Simulation summary

Y2TiAlC (P4/mmm) by DFT-PBEsol → cell volume per atom 19.6 Å³ per atom
ordered Ge₁.₅Si₁.₅C (#8) by HSE03+SOC → cell volume per atom 15.5 Å³ per atom
Cu₃Ge (#221) by hybrid DFT (HSE06) → cell volume per atom 12.7 Å³ per atom
Mg2Cd3S3Te2 (R3m), +0.8% uniaxial strain along [11-20] by DFT-PBEsol → cell volume per atom 27.7 Å³ per atom
Mg₂Pd₂Al (#71), [001] axis strained uniaxially by +0.5% by DFT (LDA) → cell volume per atom 16.8 Å³ per atom
GeTe₂ (#164) by DFT (r2SCAN) → cell volume per atom 27.6 Å³ per atom
Hf₂InC (#160) by PET-OMAD-S (machine-learned potential) → cell volume per atom 17.3 Å³ per atom
ScAgS₂ (#166) by PET-OMAD-S (machine-learned potential) → cell volume per atom 22.2 Å³ per atom
CuAl2-type RhZr₂ by DFT-PBEsol → cell volume per atom 19.2 Å³ per atom
ZnSbI (#63) by r²SCAN+rVV10 → cell volume per atom 33.7 Å³ per atom
NbMo₃Se₂Te₆ (#156) by rVV10 → cell volume per atom 25.6 Å³ per atom
Sr₂AuN (#166) by DFT-PBEsol → cell volume per atom 23.3 Å³ per atom; vs observed: Sr2AuN (Cmcm): volume 23.61 Å³/atom (diffraction)
K₂PbTiTe₄ (#10) by DFT (r2SCAN) → cell volume per atom 34.2 Å³ per atom
HfInN₂ (#123) by AM05 → cell volume per atom 12.2 Å³ per atom
YZn₂ (#189) by DFT (r2SCAN) → cell volume per atom 19.6 Å³ per atom
C14 Be2Mo (P63/mmc) by DFT-PBEsol → cell volume per atom 10.2 Å³ per atom